| crystal | space group | case | theory | result | expt. |
|---|---|---|---|---|---|
| MgCuGa | P63/mmc | wavelength: 250, thickness: 10 | DFT-PBEsol | CIELAB yellow-blue coordinate b* -4; CIELAB chroma C*ab 5; solar absorptance of a flat surface 24 %; visible light transmission (VLT) at 10 nm film thickness 15 %; hyperbolic bandwidth 0.00 eV; difference in %R between polarizations (λ = 250 nm) 2 points | - |
| LuCrC2 | P63/mmc | - | DFT-r2SCAN | crystallographic density Dx 9.27 g cm⁻³; energy relative to the most stable decomposition products 6 meV atom⁻¹; cohesive energy per atom 6.09 eV atom⁻¹; density of states at the Fermi energy 0.36 per eV per atom | - |
| BiPd2I2 | R3m | - | DFT-PBE | formation enthalpy -0.3 eV atom⁻¹ | - |
| ScRh2Al | Fm-3m | - | DFT-r2SCAN | room-temperature resistivity 7 μΩ-cm | - |
| BaN2 | P3121 | - | DFT-r2SCAN | crystallographic density Dx 4.93 g cm⁻³; cohesive energy per atom 4.54 eV atom⁻¹; density of states at the Fermi energy 0.22 per eV per atom | - |
| Hg3Ta2O2F8 | P1 | gap: HSE06, wavelength: 589, thickness: 500 | r²SCAN with spin-orbit coupling, by independent particles and with the shift to HSE06's gap, at long wavelengths | static refractive index (independent-particle approximation with spin-orbit coupling) 2.12; static-limit birefringence Δn(0) at the independent-particle level (SOC included) 0.832 | - |
| NIBr | C2/m | - | r²SCAN+rVV10 | V/N 33 Å^3/atom | - |
| LiLuC | Pnma | - | r²SCAN+D4 | crystallographic density Dx 7.45 g cm⁻³; energy relative to the most stable decomposition products 80 meV atom⁻¹ | - |
| Li5CuSn2 | I-42d | - | DFT-r2SCAN | V/N 16 Å^3/atom | - |
| Sc2(CN2)3 | P6322 | - | DFT-r2SCAN | net magnetization 0.0 μB/atom | - |
| Cs2PdF4 | P4/mmm | - | r²SCAN+rVV10 | formation enthalpy -2.4 eV atom⁻¹ | - |
| α-PbF2 | Pnma | - | r²SCAN+rVV10 | calculated smallest valence-to-conduction band separation at the same k-point 4.92 eV | PbF2 (CaF2 type, Fm-3m): band gap 5.0 eV (approximate) |
| SrCaIBr3 | P21 | - | r²SCAN+rVV10 | crystallographic density Dx 4.21 g cm⁻³; energy relative to the most stable decomposition products 24 meV atom⁻¹; cohesive energy per atom 3.91 eV atom⁻¹ | - |
| RuGe2 | C2/m | temperature: 300 | Boltzmann equation in PET-MAD (on a structure that the potential relaxed and DFT didn't) | thermal-conductivity-weighted median phonon mean free path at 300 K from the BTE with a machine-learning interatomic potential 23.9 nm | - |
| MnP-type RhSi | - | - | r²SCAN+rVV10 | V/N 14 Å^3/atom | RhSi (P21/c): volume 13.04 Å³/atom (diffraction) |
| KPb2SbTe4 | C2/m | - | DFT-r2SCAN | high-frequency dielectric constant 18.16 | - |
| KNa2Li2Bi4 | I4mm | - | r²SCAN+rVV10 | formation enthalpy -0.4 eV atom⁻¹ | - |
| TlAlO2 | I-42d | - | DFT-r2SCAN | high-frequency dielectric constant 4.87; lowest optical phonon frequency at Γ -70 cm⁻¹; frequency of the highest optical mode at the Γ point (LO–TO splitting included) 904 cm⁻¹ | - |
| Mg3Ni20P6 | Fm-3m | - | r²SCAN, quasi-harmonic to first order | mean linear thermal expansion coefficient at 300 K from r2SCAN 11.3 ×10⁻⁶ K⁻¹; linear thermal expansivity α averaged from 300 K to 1000 K using the r2SCAN meta-GGA 12.4 ×10⁻⁶ K⁻¹; Grüneisen γ (300 K, r²SCAN) 1.92; r2SCAN thermal pressure coefficient at 300 K 6.17 MPa/K | - |
| AgLuTe2 | P-421m | - | DFT-HSE06 | calculated smallest valence-to-conduction band separation at the same k-point 1.46 eV | - |
| Rb3Au7 | Cmmm | - | DFT-r2SCAN | hyperbolic bandwidth 0.13 eV; CIELAB chroma C*ab 10; CIELAB lightness 67; red–green coordinate a* 0.00; CIELAB yellow-blue coordinate b* -10; lowest principal plasma energy 2.51 eV | - |
| ThAg2 | P6/mmm | - | DFT-PBEsol | ω_log 8.2 meV; electron–phonon coupling constant times mean square phonon energy 28 meV² | - |
| PdAgAl4 | P4/mmm | - | r²SCAN, for the best-conducting or the mean polarisation | ħω_p of the lowest plasmon (most conductive polarisation or polarisation average) 2.37 eV | - |
| BaO | P63/mmc | - | r²SCAN, harmonic | lowest zone-centre optical mode frequency calculated with r2SCAN (negative if imaginary) 78 cm⁻¹; ω_max(Γ) (r2SCAN, no LO-TO splitting) 252 cm⁻¹; lowest cell-doubling phonon frequency (r2SCAN, negative if imaginary) 32 cm⁻¹; max. imag. phonon freq. (r2SCAN, listed as negative, 0 if none) 0 cm⁻¹; highest lattice vibrational frequency from the r2SCAN meta-GGA 424 cm⁻¹; ⟨ωph⟩ (r2SCAN) 175 cm⁻¹ | BaO (Fm-3m): highest zone-centre phonon 146 cm⁻¹ (infrared TO mode) |
| SrPd5 | P6/mmm | - | DFT-r2SCAN | formation enthalpy -0.4 eV atom⁻¹ | - |
| CaGa2As2 | R-3m | - | rev-vdW-DF2 | crystallographic density Dx 4.72 g cm⁻³; energy relative to the most stable decomposition products -29 meV atom⁻¹; density of states at the Fermi energy 0.01 per eV per atom | CaGa2As2 (trigonal): density 4.793 g/cm³ (200 K, calculated from X-ray cell) |
| BaPb3 | Pm-3m | - | DFT-PBE | formation enthalpy -0.4 eV atom⁻¹ | BaPb3 (R-3m): formation enthalpy -42 kcal/mol (298 K) |
| NH4Na2I3 | Imm2 | - | DFT-r2SCAN | high-frequency dielectric constant 3.00; lowest optical phonon frequency at Γ 26 cm⁻¹; frequency of the highest optical mode at the Γ point (LO–TO splitting included) 3447 cm⁻¹; ν(Na) for oscillation in unison with its own images 93 cm⁻¹ | - |
| CsPbHgF3 | P4mm | - | HSE06 with spin-orbit coupling | difference between the minimum direct gap and the fundamental gap (HSE06+SOC) 0.78 eV | - |
| BaS2 | I4/mcm | - | r²SCAN+D3 | maximum zone-center phonon frequency without the nonanalytic correction 486 cm⁻¹; strongest Raman mode frequency 479 cm⁻¹; absolute Raman efficiency of the dominant line at wavenumbers greater than 50 cm⁻¹ 441.4 10⁻⁹ per cm and steradian; integrated intensity of the strongest Raman peak relative to the total above 50 cm⁻¹ (LO modes excluded) 43 %; differential Raman cross-section per unit volume summed over all non-LO lines above 50 cm⁻¹ 1021.9 10⁻⁹ per cm and steradian | BaS2 (C2/c): highest zone-centre phonon 474 cm⁻¹ (nanostructure, Raman) |
| Sr2Nb2O7 | P21 | - | DFT-r2SCAN | V/N 14 Å^3/atom | Sr2Nb2O7 (Cmc21): volume 13.58 Å³/atom (diffraction) |
| LaI5 | P21212 | - | r²SCAN+rVV10, averaged at 300 K | average effective mass of holes 0.89 m0 | - |